rhombohedral Al4CdSb4Te (space group R3m) by PET-OMAD-S (machine-learned potential) → lowest ω_opt(Γ) (< 0 if imaginary) 30.38 cm^-1
tetragonal BiMnLi (space group P4/nmm), on the lattice of LiMnSb by DFT-PBEsol (remark: doubtful) → MAE (positive for easy axis) 0.227 meV/atom, MAE density (easy axis if positive) 1.746 MJ/m³
tetragonal B2CS (space group I-42d) by RPA@r²SCAN → E_form -0.33 eV atom⁻¹
cubic Co4NiTa (space group F-43m) by optB88-vdW → average volume per atom 11.8 Å³/atom
orthorhombic PtHfGe (space group Pnma), +1.5% biaxial strain in the (010) plane, other dimensions held by DFT-HSE06 → strain-induced change in total energy 9.931 meV/atom, avg. in-plane stress (+ = tension) 6.081 GPa
LaSF (space group P4/nmm) by evGW0@r²SCAN → computed direct band gap 3.178 eV, median energy of optical excitations 8.383 eV; vs measured: band gap 2.8 eV (optical absorption edge)
cubic Ru3Ta (space group Pm-3m) by PET-OMat-S (machine-learned potential) → bulk elastic modulus 257 GPa
tetragonal Pt2LaGe2 (space group I4/mmm) by r²SCAN-L → electronic DOS in a window of about ±0.4 eV centered on the Fermi energy 0.625 states/eV per atom